formula & space group & system & method & remark & result & lab value \\
\hline
ZnCuPt2 & No. 123 & - & r²SCAN & - & a-axis lattice constant 3.966 Å; length of lattice vector c 3.509 Å & - \\
MoPt3Pd3 & P63/m & (0001) surface, 11.2 Å film & PBEsol & - & workfunction 5.3 eV & - \\
OsAcRb2O6(110) surface & No. 225 & film 12.3 angstroms in thickness & r²SCAN & - & avg. NN distance r_NN 2.131 Å; separation of the film's two opposite outermost atomic planes 11.48 Å; minimum atomic pair distance r_min 1.767 Å & - \\
AlZn8Mg3 & No. 160 & Ga_{Al}, 1 of 4 replaced & r²SCAN+SOC & doubtful: it includes the strain energy of another functional's geometry & substitution energy 0.0 eV & - \\
TaTi5Sb2 & No. 115 & neutral Ti_{Sb}, supercell of 32 atoms & r²SCAN & - & electronic density of states near the Fermi level (within about 0.4 eV) 1.262 states/eV per atom & - \\
SnSbSe3 & No. 148 & - & PET-OMAD-S+D3(BJ) (machine-learned potential) & - & C44 18.22 GPa; frequency of the highest optical mode at Γ in the computed cell 225.3 1/cm; Poisson's ratio (Hill) 0.320 & - \\
chalcopyrite SnMgSb2(110) surface & - & film 9.2 angstroms in thickness & HISS & - & calculated energy gap 1.1 eV & - \\
Ti2PbO5 & No. 59 & - & r²SCAN & - & orientationally averaged effective hole mass (harmonic average) 1.552 mₑ & - \\
MnFe2Ni2 & R-3m & Ru substituting for Fe, 1 in 14 & r²SCAN+rVV10 & doubtful & M_tot per cell 74.89 μB & - \\
Cu3AgRu2 & No. 38 & - & r²SCAN & - & E_f 0.5 eV atom⁻¹ & - \\
GeSi6C & No. 38 & - & r²SCAN+SOC & - & electronic density of states near the Fermi level (within about 0.4 eV) 0.090 states/eV per atom & - \\
ZnCd5Se3Te3 & No. 156 & neutral v_{Se} (site 2 of 3), supercell of 36 atoms & HSE06 & - & calculated largest spacing between adjacent energy levels near the Fermi level 1.265 eV; calculated electronic gap between occupied and empty levels 1.265 eV & - \\
chalcopyrite CuBS2 & - & Sb_{B}, 1 of 8 replaced & HSE06 & doubtful: it includes the strain energy of another functional's geometry & substitution energy 3.5 eV & - \\
scheelite-type BaMoO4 & I41/a & Pt substituting for Mo, 1 in 4 & PBEsol & - & calculated largest spacing between adjacent energy levels near the Fermi level 1.025 eV; calculated electronic gap between occupied and empty levels 1.025 eV & undoped BaMoO4 (I41/a): band gap = 4.43 eV (Urbach fit of absorption edge) \\
gamma-GaSe & No. 160 & - & SCAN+rVV10 & - & calculated largest spacing between adjacent energy levels near the Fermi level 1.270 eV; calculated electronic gap between occupied and empty levels 1.270 eV & band gap = 2.0 eV \\
AlZn2NO2 & No. 36 & Ga_{Al}, 1 of 6 replaced & r²SCAN & - & a-axis lattice constant 9.485 Å; unit-cell edge length b 5.541 Å; length of lattice vector c 5.180 Å; mean dopant–neighbour distance over the 4 closest atoms 1.895 Å; atomic volume change ΔΩ/Ω_0 0.636 % & - \\
ScSe(11-20) surface & No. 187 & film 5.4 angstroms in thickness & rMS-RPBEl & - & electronic density of states near the Fermi level (within about 0.2 eV) 0.715 states/eV per atom & - \\
IrLi4O5 & No. 87 & - & r²SCAN & - & a-axis lattice constant 6.592 Å; length of lattice vector c 3.913 Å; theoretical density 5.860 g/cm^3; avg. NN distance r_NN 1.945 Å; minimum atomic pair distance r_min 1.920 Å & - \\
Al6CuIr & No. 123 & neutral v_{Al} (next to 8 Al and 4 Cu), relative to the pure elements, supercell of 32 atoms & r²SCAN+rVV10 & - & defect formation energy 0.8 eV & - \\
stannite ZnCu2GeS4 & - & Cr_{Cu}, 1 of 10 replaced & r²SCAN & - & calculated largest spacing between adjacent energy levels near the Fermi level 0.228 eV; calculated electronic gap between occupied and empty levels 0.194 eV & undoped ZnCu2GeS4 (stannite, I-42m): band gap = 2.25 eV (300 K, direct) \\
TaSi2 & No. 151 & Ga_{Ta}, 1 of 9 replaced & PBEsol & - & substitution energy 3.9 eV & - \\
ZrAgZn2 & Fm-3m & - & PET-OMat-S (machine-learned potential) & - & average volume per atom 17 Å³ per atom & - \\
In2Au2La & No. 139 & - & SOGGA & - & electronic density of states near the Fermi level (within about 0.2 eV) 0.539 states/eV per atom & - \\
Sn2BaO3(001) surface & No. 74 & film 15.4 angstroms in thickness & PBEsol & - & calculated direct gap E_g,dir 0.969 eV & - \\
ZnTi3CN & No. 164 & Se_{C}, 1 of 8 replaced & HSE06 & - & substitution energy 2.5 eV & - \\
InZnLa2(110) surface & No. 123 & film 8.0 angstroms in thickness & rev-vdW-DF2 & - & workfunction 3.4 eV & - \\
AuKCl2(11-20) surface & No. 194 & film 5.0 angstroms in thickness & r²SCAN & - & electron affinity (EA) 2.1 eV & - \\
FeSrBaO4 & No. 63 & - & PBEsol+DMFT & - & largest long-lived d-shell local moment in the paramagnetic state 3.766 μB; maximum short-time (τ = 0) d-shell moment 3.919 μB & - \\
Ga6PAs2Sb3 & P3m1 & neutral Sb-on-As antisite (site 1 of 2), 36-atom cell & HSE06 & - & calculated electronic gap between occupied and empty levels 0.106 eV & - \\
2H-InAs & - & - & PET-OMat-S (machine-learned potential) & - & incompressibility 47 GPa & InAs (zincblende, F-43m): bulk modulus = 60 GPa \\
InGaBP3 & Imm2 & neutral In interstitial, 30-atom cell, from the pure elements & PET-OMat-S (machine-learned potential) & doubtful: the cell, or its vacuum, may be too small for this result & defect formation energy 1.4 eV & - \\
RhZr4Ge(100) surface & No. 97 & film 6.5 angstroms in thickness & r²SCAN+SOC & - & electronic density of states near the Fermi level (within about 0.2 eV) 1.023 states/eV per atom & - \\